DFT results

Task: estimate the GFN1-xTB (tight binding) result for R8 Ge (at 2.5 GPa).
Answer: V/N 21.6 Å³/atom
Experiment gives Ge (Fd-3m) at ambient pressure a volume of 22.63 Å³/atom (298 K, diffraction).

Task: estimate the r2SCAN result for rhombohedral niobium vanadium molybdenum sulfide (NbV2MoS6) in R3 (remark: doubtful: it relaxed to a cell whose proportions differ from the given one's by over 8%).
Answer: V/N 17.7 Å³/atom

Task: estimate the PET-OMat-S (machine-learned potential) result for trigonal B3N2P in P3m1.
Answer: V/N 7.7 Å³/atom

Q: What does PBEsol give for SrLa2Hf3O9 in P-3m1?
A: The V/N is 13.7 Å³/atom.

Q: What does PBE+U give for K2MnGe2O6 in C2221?
A: The V/N is 16.9 Å³/atom.

Task: estimate the PBEsol result for Ba2TiSnO6 in P4/mmm (+0.5% biaxial strain in the (001) plane).
Answer: V/N 13.5 Å³/atom

Task: estimate the PBE result for tetragonal iridium nickel arsenide (IrNiAs) in P4/nmm.
Answer: V/N 13.8 Å³/atom

Q: What does LDA give for rhombohedral lead tin sulfide (PbSnS2) in R-3m?
A: The V/N is 23.9 Å³/atom.

Task: estimate the PBE result for rhombohedral Cd2ISb in R-3m.
Answer: V/N 31.0 Å³/atom

Task: estimate the PBEsol result for Sr5Hg4Al in P4/mmm (remark: doubtful).
Answer: V/N 30.2 Å³/atom

Q: What does PBE+D3(BJ) give for Ga4SeS3 in P3m1 (+1.2% uniaxial strain along [1-100])?
A: The V/N is 22.6 Å³/atom.

Q: What does PBEsol give for trigonal Al2NP in P3m1 (at 10 GPa)?
A: The V/N is 13.9 Å³/atom.

Task: estimate the r2SCAN result for tetragonal magnesium scandium oxide (MgSc2O4) in I4/mmm.
Answer: V/N 10.8 Å³/atom

Task: estimate the r2SCAN result for tetragonal magnesium nitride (MgN2) in I4/mmm.
Answer: V/N 9.7 Å³/atom

Q: What does SevenNet-l3i5 (machine-learned potential) give for cubic yttrium lead bismuth oxide (YPb2BiO6) in Fm-3m?
A: The V/N is 16.0 Å³/atom.

Task: estimate the PBE result for KO4Cl in F-43m (at 1.5 GPa).
Answer: V/N 17.1 Å³/atom
In the lab, KO4Cl (F-43m) at ambient pressure shows a volume of 17.37 Å³/atom (diffraction).

Task: estimate the PBEsol result for wurtzite CdSe in P63mc.
Answer: V/N 28.3 Å³/atom
Experimentally, it has a volume of 28.05 Å³/atom (diffraction).

Task: estimate the LDA result for monoclinic manganese chloride (MnCl2) in C2/m (-2% biaxial strain in the (001) plane).
Answer: V/N 20.0 Å³/atom

Q: What does optB88-vdW give for cubic copper fluoride (CuF) in Fm-3m?
A: The V/N is 12.0 Å³/atom.

Task: estimate the PET-OMAD-S (machine-learned potential) result for hexagonal zirconium cobalt boride (ZrCo3B2) in P6/mmm (+2% uniaxial strain along [11-20]).
Answer: V/N 10.1 Å³/atom
Experimentally, unstrained ZrCo3B2 (P6/mmm) has a volume of 10.39 Å³/atom (diffraction).

Q: What does PBEsol give for orthorhombic niobium molybdenum oxide (NbMoO5) in Amm2 (+2.4% biaxial strain in the (001) plane)?
A: The V/N is 13.7 Å³/atom.

Q: What does LDA+U give for cubic lead tin titanium oxide (Pb2SnTiO6) in Fm-3m?
A: The V/N is 12.7 Å³/atom.

Task: estimate the SevenNet-l3i5 (machine-learned potential) result for CsCl-type AuMg.
Answer: V/N 18.1 Å³/atom
Measurements on it find a volume of 17.31 Å³/atom (diffraction).

Q: What does r2SCAN give for tetragonal hafnium tantalum oxide (HfTa3O8) in P4/mmm?
A: The V/N is 10.4 Å³/atom.

Q: What does r2SCAN+D3(BJ) give for fluorite-type LuH2 in Fm-3m (+1.5% biaxial strain in the (110) plane)?
A: The V/N is 10.6 Å³/atom.
As measured, unstrained LuH2 (Fm-3m) has a volume of 10.62 Å³/atom (diffraction).

Task: estimate the LDA result for SiS2-type BeI2.
Answer: V/N 31.4 Å³/atom
In experiments on it, the volume is 34.29 Å³/atom (diffraction).

Q: What does PBE give for rhombohedral ordered ZrCoAs0.5Sb0.5 in R3m?
A: The V/N is 17.8 Å³/atom.

Q: What does PET-MAD-S 1.6 (machine-learned potential) give for α-Ga2O3 in R-3c (-1.5% biaxial strain in the (0001) plane)?
A: The V/N is 9.5 Å³/atom.
As measured, unstrained Ga2O3 (C2/m) has a volume of 10.44 Å³/atom (273 K, diffraction).

Q: What does PBE+U give for hexagonal barium iridium cobalt oxide (Ba3Ir2CoO9) in P63/mmc?
A: The V/N is 13.8 Å³/atom.

Q: What does r2SCAN give for trigonal Hg6SSe2Te3 in P3m1?
A: The V/N is 32.0 Å³/atom.

Q: What does PBEsol give for HgZn4S5 in R3m?
A: The V/N is 20.4 Å³/atom.

Q: What does MACE-MPA-0 (machine-learned potential) give for Ru2GeSi in P21?
A: The V/N is 13.9 Å³/atom.